Calculated properties

Cs2I6NaV in P-3m1, trigonal, neutral v_{I} center, cell size N_atoms = 30 by DFT (PBEsol) → density of electronic states g(E) within roughly 0.4 eV on either side of the Fermi level 0.408 states/eV per atom, spin polarisation near the Fermi level 99.95 %, cell spin magnetic moment 7 μB, max. atomic spin moment ms 2.235 μB
AsLa2Se in C2/c, monoclinic by optPBE-vdW (remark: doubtful: it includes the strain energy of another functional's geometry) → E_form -1.88 eV per atom
wurtzite cadmium selenide by WC (remark: doubtful: it includes the strain energy of another functional's geometry) → E_form -0.56 eV per atom; vs measured: formation enthalpy -140 kJ/mol (298 K, thermochemical tables)
Hf2NiSi2 in C2/m, monoclinic, neutral H_{i} center, cell size N_atoms = 30 by DFT (PBEsol) (remark: doubtful: the average over energy may be far from the value at the Fermi level itself, and can even change the other way) → density of electronic states g(E) within roughly 0.4 eV on either side of the Fermi level 0.476 states/eV per atom
PtSeTe in P3m1, trigonal, (11-20) surface, 7.9 Å slab by r²SCAN+SOC → vacuum work function 5.10 eV
Mo5TaV4 in P4/mmm, tetragonal, (101) surface, 9.0 Å slab by HSE06 hybrid DFT (remark: doubtful: it includes the strain energy of another functional's geometry) → surface energy σ 3.17 J m-2
indium(III) arsenate in I4_1/amd, tetragonal by MACE-MPA-0+D3(BJ) (machine-learned potential) (remark: without LO-TO splitting) → top zone-centre optical mode 862 cm^-1
H2PdZr2 in I4/mmm, tetragonal, (100) surface, 6.3 Å slab by DFT (PBEsol) → vacuum work function 4.07 eV
Hf5Sn4 in P6_3/mcm, hexagonal, neutral Sn_{Hf} center (14-fold site), 36-atom supercell, Hf-rich conditions by r²SCAN+SOC (remark: doubtful: it includes the strain energy of another functional's geometry) → E_f 2.98 eV
NbO10Ta2V in P-4m2, tetragonal by PET-OMAD-S (machine-learned potential) → compression modulus 113 GPa
In2Ga2S3Se3 in R3 by HSE06 hybrid DFT → calculated widest band gap in the vicinity of the Fermi level 0.417 eV, calculated energy separation between the highest filled and lowest empty states 0.417 eV
Ca4O5Zn in I4, tetragonal by r2SCAN meta-GGA (remark: doubtful) → reciprocal of the direction-averaged inverse hole effective mass 2.436 m_e
La3Pt4Ge4 in Immm, neutral Ge vacancy (3-fold site), 33-atom cell, from the pure elements by r2SCAN meta-GGA → E_f 2.31 eV
CoCrPt2 in P4/mmm, tetragonal, neutral V_{Co} center, cell size N_atoms = 32 by DFT (PBEsol) (remark: doubtful) → mean outward relaxation of the nearest neighbours around the defect -0.011 Å, largest displacement of a host atom 0.018 Å
IrLaZn, (11-20)-oriented film, thickness t ≈ 11 Å by HSE06 hybrid DFT → calculated VBM–CBM gap 0.00 eV
AgCs2CuO4 in Amm2, orthorhombic, neutral V_{Cu} center, relative to the pure elements, supercell of 32 atoms by MS-PBEl (remark: doubtful: it includes the strain energy of another functional's geometry) → E_f 4.36 eV
Pd2AuBi4 in R-3m, (10-11) surface, 11.8 Å film by mBEEF → calculated VBM–CBM gap 0.00 eV
LaMgSn in P6_3/mmc, hexagonal, As_{Sn} center, 1 of 12 replaced by DFT (PBEsol) → density of electronic states g(E) within roughly 0.4 eV on either side of the Fermi level 0.395 states/eV per atom
TiCoP in Pnma, (001) surface, 10.2 Å film by r2SCAN meta-GGA → surface energy σ 2.83 J m-2
Au3Cu in R-3m, rhombohedral, (11-20) surface, 7.1 Å slab by DFT-LDA → density of electronic states g(E) within roughly 0.2 eV on either side of the Fermi level 0.283 states/eV per atom
L12 Ag3In, Si_{In} center, 1 of 8 replaced by BEEF-vdW (remark: doubtful) → density of electronic states g(E) within roughly 0.4 eV on either side of the Fermi level 0.348 states/eV per atom
Hf3Zr3C4N2 in P-3m1, S substituting for N, 1 in 6 by DFT (PBEsol) → density of electronic states g(E) within roughly 0.4 eV on either side of the Fermi level 0.198 states/eV per atom
Ag7AuCu2Mn in Cm, monoclinic by r2SCAN meta-GGA → E_form 0.03 eV per atom
GaHfNV in P-3m1, trigonal, neutral v_{N} center (next to 6 V), cell size N_atoms = 32 by DFT (PBEsol) → density of electronic states g(E) within roughly 0.4 eV on either side of the Fermi level 0.528 states/eV per atom